Computed values

When TiTaSe2Te2 in Pm is calculated with optB88-vdW (remark: doubtful: it relaxed to a cell whose proportions differ from the given one's by over 8%), the density of states within about 0.2 eV of the Fermi level is 0.567 states/eV per atom.

When TiNbSi2 in Pmmm is calculated with WC, the density of states within about 0.2 eV of the Fermi level is 0.572 states/eV per atom and the mean Fermi velocity is 4.868 10⁵ m/s.

We ran PBEsol on calcite-type VBO3 in R-3c and found that its density of states within about 0.2 eV of the Fermi level is 0.400 states/eV per atom, its spin polarisation near the Fermi level is 100 % and its largest spin moment on one atom is 1.896 μB.

When Co3Al4 in C2/m is calculated with LDA, the density of states within about 0.2 eV of the Fermi level is 0.574 states/eV per atom.

We ran PBE on Ti4ZnSnN2 in P-6m2 ((0001) biaxial strain, ε∥ = +1%, ε⊥ = 0) and found that its density of states within about 0.2 eV of the Fermi level is 0.574 states/eV per atom.

We ran PBEsol on TiPdPt2Si3Ge in Pm (uniaxial strain ε = -0.75% along [001]) and found that its density of states within about 0.2 eV of the Fermi level is 0.521 states/eV per atom, its energy relative to the unstrained cell is 0.381 meV/atom and its uniaxial stress, positive in tension is -0.999 GPa.

We ran LDA on InBP2 in P-6m2 (remark: doubtful) and found that its density of states within about 0.2 eV of the Fermi level is 0.194 states/eV per atom.

We ran r2SCAN on PtNi3GeSi3 in Pm (uniaxial strain ε = +3% along [001]) and found that its density of states within about 0.2 eV of the Fermi level is 0.339 states/eV per atom, its energy relative to the unstrained cell is 5.726 meV/atom and its uniaxial stress, positive in tension is 4.288 GPa.

When Sn3Ge2Si in P3m1 is calculated with LDA, the density of states within about 0.2 eV of the Fermi level is 0.100 states/eV per atom.

When Ge3Sn2C3 in P3m1 (+2.4% uniaxial strain along [0001]) is calculated with LDA, the density of states within about 0.2 eV of the Fermi level is 0.322 states/eV per atom.

We ran LDA on PbSiCSn in Pmm2 (uniaxial strain ε = -1% along [010]) and found that its density of states within about 0.2 eV of the Fermi level is 0.265 states/eV per atom and its mean Fermi velocity is 8.919 10⁵ m/s.

When Fe7Co in Pmmm is calculated with PBEsol (remark: doubtful), the density of states within about 0.2 eV of the Fermi level is 1.260 states/eV per atom, the spin polarisation near the Fermi level is -1.13 % and the largest spin moment on one atom is 1.880 μB.

We ran r2SCAN on L1₁-ordered PtCu (pressure: 12 GPa) and found that its density of states within about 0.2 eV of the Fermi level is 0.368 states/eV per atom and its mean Fermi velocity is 8.331 10⁵ m/s.

We ran PBEsol on TiTa2W3 in P2/m (+2.4% (100) biaxial strain) and found that its density of states within about 0.2 eV of the Fermi level is 1.027 states/eV per atom, its energy relative to the unstrained cell is 21.03 meV/atom and its mean in-plane stress, positive in tension is 8.392 GPa.

We ran PBE on Nb2AsP in Imm2 (-0.75% biaxial strain in the (001) plane) and found that its density of states within about 0.2 eV of the Fermi level is 0.192 states/eV per atom, its energy relative to the unstrained cell is 2.049 meV/atom and its mean in-plane stress, positive in tension is -2.503 GPa.

When Co3In2 in R-3m is calculated with PBE, the density of states within about 0.2 eV of the Fermi level is 1.158 states/eV per atom, the spin polarisation near the Fermi level is -61.63 % and the largest spin moment on one atom is 1.318 μB.

When WAs2 in I4/mmm is calculated with rev-vdW-DF2, the density of states within about 0.2 eV of the Fermi level is 0.750 states/eV per atom and the mean Fermi velocity is 4.849 10⁵ m/s.

As measured, unstrained CrN (Fm-3m) has an ordered moment of 2.4 μB (for Cr, in the orthorhombic phase below the Néel point, by neutron diffraction). When CrN in Fm-3m (at the lattice parameters of NbN) is calculated with PBEsol, the density of states within about 0.2 eV of the Fermi level is 0.855 states/eV per atom, the mean Fermi velocity is 2.178 10⁵ m/s, the spin polarisation near the Fermi level is 79.26 % and the largest spin moment on one atom is 2.803 μB.

When hexagonal Ti3Sn is calculated with LDA, the density of states within about 0.2 eV of the Fermi level is 1.021 states/eV per atom.

When HfNb2MoN4 in P2/m (+3% biaxial strain in the (001) plane) is calculated with optB88-vdW, the density of states within about 0.2 eV of the Fermi level is 0.343 states/eV per atom.

When NaAu2 in Fd-3m (at 5 GPa) is calculated with PBE (remark: doubtful), the density of states within about 0.2 eV of the Fermi level is 0.222 states/eV per atom.

When BaReO3 in P63/mmc is calculated with PBE, the density of states within about 0.2 eV of the Fermi level is 0.497 states/eV per atom.

When AgInSe2 in P4/nmm is calculated with r2SCAN, the density of states within about 0.2 eV of the Fermi level is 0.269 states/eV per atom.

We ran PW91 on an atomically thin sheet of PbGa2Te4 and found that its density of states within about 0.2 eV of the Fermi level is 0.260 states/eV per atom.